First-principles data

r²SCAN predicts that the (001) surface of Zn5TeSe4 (space group I-4m2) (ending in half a plane of Zn over Se, Zn, Se, Zn, Se, Zn and Se, from the bulk band edges) has an electron affinity of 3.81 eV.

HSE06 gives the (201) facet of monoclinic Ag2CrO2(PO4) (space group No. 12) (outermost layer Ag2O, subsurface 3 O, from the bulk band edges) an electron affinity of 5.19 eV.

r2SCAN+rVV10 gives a (10-1)-oriented monoclinic AgOCN surface (space group No. 11) (outermost layer O, subsurface C, from the bulk band edges) an electron affinity of 2.71 eV.

r2SCAN+rVV10 gives a (110)-oriented tetragonal La2MgTe4 surface (space group No. 122) (outermost layer a half-occupied layer of Mg, subsurface LaTe, from the bulk band edges) an electron affinity of 3.30 eV.

HSE06 predicts that the (010) surface of KP (space group P212121) (ending in K over P and K, from the bulk band edges) has an electron affinity of 0.29 eV.

r²SCAN gives a (100)-oriented tetragonal BiMnSnO6 surface (space group No. 102) (outermost layer O, subsurface 2 O, BiMnSn, 2 O, O, O, 2 O, BiMnSn and 2 O, from the bulk band edges) an electron affinity of 6.23 eV.

r2SCAN+rVV10 gives a (210)-oriented rock salt CaTe surface (outermost layer a half-occupied layer of CaTe, subsurface CaTe, from the bulk band edges) an electron affinity of 2.95 eV. When CaTe (Fm-3m) is measured, the electron affinity is 3.53 eV (temperature dependence of conductivity and thermionic emission).

r2SCAN+U gives a (01-1)-oriented beta-BaV2(P2O7)2 surface (outermost layer O (out of VO), subsurface V (out of VO) and O, from the bulk band edges) an electron affinity of 4.17 eV.

r2SCAN+rVV10 predicts that a (001)-oriented tetragonal Cd2SnSiAs4 surface (space group No. 82) (outermost layer a half-occupied layer of As, subsurface CdSi, from the bulk band edges) has an electron affinity of 4.80 eV.

r²SCAN gives the (100) surface of AlZrSbO6 (space group P42nm) (ending in 3 O over AlZrSb, from the bulk band edges) an electron affinity of 4.90 eV.

r²SCAN predicts that a (001)-oriented monoclinic Ba6Si2O surface (space group No. 14) (outermost layer O, subsurface 2 Ba, from the bulk band edges) has an electron affinity of 1.87 eV.

HSE06 gives a (110)-oriented orthorhombic Na2ZnS2 surface (space group No. 72) (outermost layer Na, subsurface S, from the bulk band edges) an electron affinity of 0.81 eV.